First-principles data

- Pb2MgSSe2 in Imm2, +1.5% uniaxial strain along [100], other dimensions held: DFT-PBEsol (remark: without LO-TO splitting) highest-frequency Γ mode without LO–TO splitting 207 1/cm
- BaFeSeO6 in P312, No. 149: SevenNet-l3i5 (machine-learned potential) (remark: without LO-TO splitting) highest-frequency Γ mode without LO–TO splitting 644 1/cm
- NiAu3 in P4/mmm, No. 123, (001) plane strained biaxially by -4.5%, remaining dimensions unchanged: DFT-r2SCAN (remark: without LO-TO splitting) highest-frequency Γ mode without LO–TO splitting 258 1/cm
- TaCoIrAl in Pmmm, on the lattice of TaRuIrAl: DFT-PBEsol (remark: without LO-TO splitting) highest-frequency Γ mode without LO–TO splitting 320 1/cm
- Ba2GeO4 in I4/mmm, No. 139, uniaxial strain ∥ [001]: +2%: PBEsol+D3 (remark: without LO-TO splitting) highest-frequency Γ mode without LO–TO splitting 506 1/cm
- Ga5AlP4Bi2 in Pmm2: DFT-r2SCAN (remark: without LO-TO splitting) highest-frequency Γ mode without LO–TO splitting 403 1/cm
- Nb3Mo in Immm, No. 71: DFT (LDA) (remark: without LO-TO splitting) highest-frequency Γ mode without LO–TO splitting 250 1/cm
- Cu2ZnSiS2Te2 in C2, No. 5: DFT-PBEsol (remark: without LO-TO splitting) highest-frequency Γ mode without LO–TO splitting 453 1/cm
- HfIrSn in F-43m: DFT (LDA) (remark: without LO-TO splitting) highest-frequency Γ mode without LO–TO splitting 170 1/cm
- MoP in P-6m2, +1.2% shear strain between [11-20] and [0001]: DFT-PBEsol (remark: without LO-TO splitting) highest-frequency Γ mode without LO–TO splitting 422 1/cm; vs lab value: unstrained MoP (P-6m2): highest zone-centre phonon = 409 cm⁻¹ (single crystal, Raman at room temperature)
- Ca3Al4Ga2 in P-62m, No. 189: DFT-PBEsol (remark: without LO-TO splitting) highest-frequency Γ mode without LO–TO splitting 267 1/cm
- V2Co3Ni in Cmmm, No. 65: DFT-r2SCAN (remark: without LO-TO splitting) highest-frequency Γ mode without LO–TO splitting 312 1/cm
- Y2Ga in I4/mcm, No. 140: MACE-MPA-0 (machine-learned potential) (remark: without LO-TO splitting) highest-frequency Γ mode without LO–TO splitting 140 1/cm
- MoAlGe in P3212, on the lattice of MoSiGe: DFT-HSE06 (remark: without LO-TO splitting) highest-frequency Γ mode without LO–TO splitting 389 1/cm
- Sr2LuSbO6 in C2/m: DFT-r2SCAN (remark: without LO-TO splitting) highest-frequency Γ mode without LO–TO splitting 765 1/cm
- NaRuF6 in R-3, No. 148, (0001) plane strained biaxially by +1%, remaining dimensions unchanged: DFT-PBEsol (remark: doubtful: it relaxed to a cell whose proportions differ from the given one's by over 8%; without LO-TO splitting) highest-frequency Γ mode without LO–TO splitting 652 1/cm
- InAlPSb in Pmc21: DFT-PBEsol (remark: without LO-TO splitting) highest-frequency Γ mode without LO–TO splitting 378 1/cm
- CaAlF6 in Fm-3m, No. 225, uniaxial strain ∥ [111]: +0.75%: PET-MAD-S 1.6 (machine-learned potential) (remark: without LO-TO splitting) highest-frequency Γ mode without LO–TO splitting 602 1/cm
- half-Heusler HfPtGe in F-43m, +2.4% uniaxial strain along [001]: PET-OMAD-S (machine-learned potential) (remark: without LO-TO splitting) highest-frequency Γ mode without LO–TO splitting 182 1/cm
- β-Li3Sb, [110], [001] shear strain component = +1.2%: DFT-HSE06 (remark: without LO-TO splitting) highest-frequency Γ mode without LO–TO splitting 349 1/cm
- In4Sb3P in Cm, No. 8, uniaxial strain ∥ [001]: -1%: DFT-r2SCAN (remark: without LO-TO splitting) highest-frequency Γ mode without LO–TO splitting 285 1/cm
- Ca2AuPd in Fm-3m, No. 225: DFT-r2SCAN (remark: without LO-TO splitting) highest-frequency Γ mode without LO–TO splitting 213 1/cm
- Ba2Al2Se5 in P-3m1, No. 164: r²SCAN+D3(BJ) (remark: without LO-TO splitting) highest-frequency Γ mode without LO–TO splitting 447 1/cm
- tetragonal PbTiO3 in P4mm, No. 99, [110], [001] shear strain component = +4.5%: DFT-r2SCAN (remark: without LO-TO splitting) highest-frequency Γ mode without LO–TO splitting 741 1/cm; vs lab value: unstrained PbTiO3 (tetragonal perovskite, P4mm): highest zone-centre phonon = 626.8 cm⁻¹ (ceramic, 300 K, unpolarised Raman)